First-principles data

Calculations on KLaTi$_2$O$_6$ (space group P4/mmm, #123) (lattice parameters set to KLaHf$_2$O$_6$ values) with AM05 (remark: doubtful) yield a mean electron mass of 0.70 electron masses. Calculations on TiNbO$_4$ (space group I-4m2, #119) (shear strain of +2.25% between the [100] and [001] directions) with GGA-PBE yield a density of states within about 0.2 eV of the Fermi level of 0.564 states/eV per atom, a spin polarisation near the Fermi level of 60.20 %, a largest spin moment on one atom of 0.417 μB, an energy relative to the unstrained cell of 0.441 meV/atom and a shear stress of 0.584 GPa. With SevenNet-0 (machine-learned potential), we obtain for TaOS (space group Cmmm) a lowest optical phonon at the zone centre (negative if imaginary) of 40.40 cm⁻¹. As measured, OsSb2 (Pnnm) has a density of 11.291 g/cm³ (loellingite) and a = 5.941, b = 6.687, c = 3.211 Å (diffraction, on the paper's own axes). With GGA-PBEsol, we obtain for marcasite-type osmium diantimonide a density of 11.28 g/cm³, a mean distance to the nearest neighbour of 2.622 Å, a lattice constant a of 5.955 Å, a lattice constant b of 6.689 Å, a lattice constant c of 3.206 Å and a mean distance from the Os site to its 6 nearest neighbours of 2.648 Å.